First-principles data

When a neutral Ti vacancy in Zr2TiC3 in I4/mmm (30-atom cell, from the pure elements) is calculated with r2SCAN+SOC (remark: doubtful: it includes the strain energy of another functional's geometry), the E_form is 8.74 eV.
When Pd3Au4Cu in C2/m is calculated with GGA-PBEsol, the minimum optical phonon frequency ω_min at the Γ point (imaginary modes negative) is 64.72 1/cm.
When H_i⁰ in Sr2MgIr4Ge3 in P-4m2, #115 (30-atom supercell, referenced to the pure elements) is calculated with GGA-PBEsol, the E_form is -0.10 eV.
When the (110) surface of Pd2In in C2/m (11.1 Å film) is calculated with r²SCAN, the surface energy per unit area is 1.47 J/m².
We ran SevenNet-0 (machine-learned potential) on Pt_Au in Zr2AuAl2 in P4/mbm, #127 (1 out of 8) and found that its substitution energy is -0.95 eV.
We ran GGA-PBEsol on In_Ag (next to 5 Ag and 7 Au) in Au7Ag5 in C2/m, #12 (1 out of 15) (remark: doubtful) and found that its DOS near E_F (about ±0.4 eV) is 0.246 states/eV per atom.
When InAl4PSb4 in I-4, #82 is calculated with TASK, the calculated electronic band gap is 2.00 eV.
We ran SevenNet-l3i5 (machine-learned potential) on a neutral O vacancy in BaMgO2 in P3121 (36-atom cell, from the pure elements) and found that its E_form is 5.75 eV.
We ran r²SCAN on Ga_Si in SrPdAuSi2 in I-4m2, #119 (1 out of 10) and found that its lattice parameter a is 4.394 angstrom, its unit-cell edge length c is 9.997 angstrom, its average nearest-neighbor distance at the 5-coordinate dopant site is 2.630 angstrom and its change in average atomic volume is 1.053 %.
When Ca_Mg in SrMg2Rh in Cmcm, #63 (1 out of 16) is calculated with HSE, the substitution energy is 0.44 eV.
When Hf3ZrFe4Cu2 in P1, #1 is calculated with r²SCAN, the ρ is 10.73 g cm⁻³, the average distance from each atom to its closest neighbor is 2.389 angstrom, the lattice parameter a is 4.905 angstrom, the b lattice parameter is 5.038 angstrom, the unit-cell edge length c is 7.298 angstrom and the mean separation ⟨d⟩ between zirconium and its 15 closest neighbors is 2.963 angstrom.
As measured, bulk Nb0.875Ti0.125 (alloy, Im-3m) has a band gap of 0 eV (a metal, no gap). When a (100)-oriented TiNb7 surface in I4/mmm, #139 (11.5 Å thick) is calculated with HSEsol, the calculated electronic band gap is 0.00 eV.
When V_N⁰ (4-fold site) in Li4Ca3Si2N6 in C2/m, #12 (calculated in a cell of 30 atoms) is calculated with r²SCAN, the average outward displacement of the defect's nearest neighbors is 0.049 angstrom and the maximum atomic displacement in the host lattice is 0.265 angstrom.
When Co_Cu in CaMg2Cu2 in I4/mmm, #139 (1 out of 10) is calculated with GGA-PBEsol, the substitution energy is 0.86 eV.
We ran MACE-MPA-0 (machine-learned potential) on V_Au⁰ (next to 1 Au, 4 In and 3 Sn) in Au4In3Sn2Sb in P3m1, #156 (30-atom supercell, referenced to the pure elements) and found that its E_form is 0.91 eV.
We ran r2SCAN+rVV10 on a two-dimensional (2D) nanosheet of CoI3 in C2/m, #12 (2 monolayers) (remark: doubtful) and found that its electron effective mass is 4.95 mₑ.
In experiments on CoTeMoO6 (P21212), the ordered moment is 3.13 μB (for Co, 10 K, powder neutron diffraction). We ran HISS on CoTeMoO6 in P21212 (remark: not the ground state) and found that its directional harmonic mean hole mass ⟨1/m_h*⟩⁻¹ is 4.044 mₑ and its largest local spin magnetic moment μ_spin is 2.725 μB.
We ran r²SCAN on Sr2Pt8SbP11 in P1, #1 and found that its E_form is -0.87 eV atom⁻¹.
When a (100)-oriented MgAg2GeSe4 surface in I-4, #82 (5.9 Å thick) is calculated with LDA, the electron affinity is 4.21 eV.
When a (100) film of Ti2In5 (about 10 Å thick, with Zn for the outermost In) is calculated with HSE, the calculated electronic band gap is 0.00 eV.
We ran WC on KTlSe2 in I4/mcm and found that its calculated electronic band gap is 1.10 eV.
When Y6Au4AlGa in I4/mmm is calculated with vdW-DF (remark: doubtful: it includes the strain energy of another functional's geometry), the E_form is -0.76 eV atom⁻¹.
When the (100) surface of Mg2Cd2ZnS5 in Imm2 (4.0 Å film) is calculated with r²SCAN, the calculated electronic band gap is 3.01 eV.
We ran GGA-PBEsol on Ta_Zr in Zr2IrNi3Si4 in P-4m2, #115 (1 out of 8) and found that its DOS near E_F (about ±0.4 eV) is 0.398 states/eV per atom.
We ran r²SCAN on Y2Sc2CSb2 in I4/mmm, #139 and found that its calculated electronic band gap is 0.00 eV.
When a (10-10)-oriented Ba6IrPt surface in R-3, #148 (11.0 Å thick) is calculated with HSE, the DOS near E_F (about ±0.2 eV) is 0.625 states/eV per atom.
Measurements on bulk MnO2 (β, P42/mnm) find a band gap of 0.26 eV. We ran LDA on a (001)-oriented gamma-manganese dioxide surface in C2/m, #12 (15.0 Å thick) (remark: not the ground state; doubtful: the gap is so narrow that the bands may be crossed or inverted) and found that its calculated electronic band gap is 0.05 eV.
We ran GGA-PBEsol on CsSr2SbO5 in Immm, #71 and found that its strong optical absorption onset E_onset at 10 μm⁻¹ is 3.891 eV, its optical reflectivity at a wavelength of 589 nm is 12.44 %, its index of refraction n for 589 nm light is 2.090, its optical extinction coefficient at a wavelength of 589 nm is 0.000, its index of refraction n for 193 nm light is 2.477 and its optical extinction coefficient at a wavelength of 193 nm is 0.666.
When a sheet of Pt3PdSe8 is calculated with r²SCAN, the ionization energy is 5.90 eV.
We ran GGA-PBEsol on Sn substituting for Sc (site 3 of 3) in Sc5InN6 in P2/m (1 in 10) and found that its substitution energy is 5.00 eV.
We ran HISS on a (10-10)-oriented NiAs-type cobalt(II) sulfide surface (11.4 Å thick) (remark: doubtful: it includes the strain energy of another functional's geometry) and found that its surface energy per unit area is 0.60 J/m².
We ran MN15-L on Al4ZrSiO10 in Amm2, #38 and found that its directional harmonic mean hole mass ⟨1/m_h*⟩⁻¹ is 1.260 mₑ.